Rb3PbNp3Se8 (R-3m, #166)
functional: r²SCAN+rVV10
valence band edge splitting ΔE_v between spin channels: 0.52 eV
CBM offset between the two spin channels: 1.01 eV

Sc3NS2 (P-3m1, #164)
functional: DFT-r2SCAN
occupation n_3d per Sc atom: 1.7
centroid of the occupied Sc 3d PDOS (E_F = 0): -3.53 eV
occupation n_2p per N atom: 4.3
centroid of the occupied N 2p PDOS (E_F = 0): -4.20 eV
occupation n_3p per S atom: 4.8
centroid of the occupied S 3p PDOS (E_F = 0): -5.49 eV

Cs4V2O7 (C2/m, #12)
functional: r²SCAN shifted to the HSE06 gap
refractive index n (λ → ∞): 1.79
high-frequency relative permittivity: 3.20
n at 589 nm: 1.82
long-wavelength birefringence: 0.086
589 nm birefringence: 0.091
ν_d: 32

C3H7N2NaO5 (P2_12_12_1, #19)
functional: r²SCAN+rVV10 shifted to the HSE06 gap
refractive index n (λ → ∞): 1.58
high-frequency relative permittivity: 2.49
n at 589 nm: 1.59
long-wavelength birefringence: 0.078
589 nm birefringence: 0.084
ν_d: 53

Ca2ScPuO6 (P2_1/c, #14)
functional: r²SCAN+U
atomic volume: 13.2 Å^3/atom

Au2GeBi (R-3m, #166)
functional: DFT-r2SCAN
occupation n_6s per Bi atom: 1.9
centroid of the occupied Bi 6s PDOS (E_F = 0): -11.02 eV
occupation n_6p per Bi atom: 3.1
centroid of the occupied Bi 6p PDOS (E_F = 0): -3.31 eV

Ca2PdZn2 (C2/c)
functional: DFT-r2SCAN
imaginary part of the interband dielectric function at 0.5 eV: 125
imaginary part of the interband dielectric function at 0.75 eV: 62
imaginary part of the interband dielectric function at 1 eV: 39
imaginary part of the interband dielectric function at 1.25 eV: 26
imaginary part of the interband dielectric function at 1.5 eV: 17
imaginary part of the interband dielectric function at 2 eV: 8.6

CdTe (R-3m, #166)
functional: r²SCAN+rVV10
electron effective mass in the ab plane: 0.12 mₑ
m_e* along c: 3.8 mₑ
measured: CdTe (phase not stated): electron mass 0.096 m_e (zone-centre band edge, estimated for 0 K); CdTe (zincblende, F-43m): electron mass 0.1 m_e (300 K)

LiGe2N3 (Cmc21)
functional: r²SCAN shifted to the HSE06 gap
refractive index n_a at 589 nm: 2.18
refractive index for 589 nm light polarised parallel to the b-axis: 2.15
refractive index for 589 nm light polarised parallel to the c-axis: 2.18

YScCTe (P-6m2, #187)
functional: DFT-r2SCAN
average net Bader charge per Y atom: 1.79 e
average net Bader charge per Sc atom: 1.71 e
average net Bader charge per C atom: -2.25 e
average net Bader charge per Te atom: -1.26 e

ordered Sc2Se2.5S0.5 (C2/m, #12)
functional: DFT-r2SCAN
bulk/shear modulus ratio: 1.62
longitudinal sound velocity: 4.71 km s⁻¹
transverse sound velocity: 2.74 km s⁻¹
average speed of sound: 3.04 km s⁻¹
θ_D: 315 K
minimum phonon thermal conductivity: 0.69 W/m-K

C18H20N2NiO4 (P-1, #2)
functional: r²SCAN+rVV10
atomic volume: 8.6 Å^3/atom
measured: volume 9.30 Å³/atom (293 K, diffraction)

Y3CuGe3 (C2/m, #12)
functional: DFT-r2SCAN
occupation n_4d per Y atom: 2.1
centroid of the occupied Y 4d PDOS (E_F = 0): -2.29 eV
occupation n_3d per Cu atom: 9.7
centroid of the occupied Cu 3d PDOS (E_F = 0): -3.61 eV
occupation n_4s per Ge atom: 1.4
centroid of the occupied Ge 4s PDOS (E_F = 0): -8.89 eV

Ti5Ge3 (P6_3/mcm, #193)
functional: DFT-r2SCAN
absorption cross section per unit volume of a small sphere in water from 400 to 700 nm: 16 μm²/μm³
absorption cross section per unit volume of a small sphere in water from 700 to 1350 nm: 4.4 μm²/μm³

FeNiRh (I4mm, #107)
functional: DFT-r2SCAN
lightness in the CIE L*a*b* color space: 82
CIELAB red-green coordinate a*: 2
CIELAB b* (+ yellow, − blue): -1
CIELAB chroma: 2

Li3Ce2TiSe6 (C2/m)
functional: DFT-r2SCAN
atomic volume: 23.8 Å^3/atom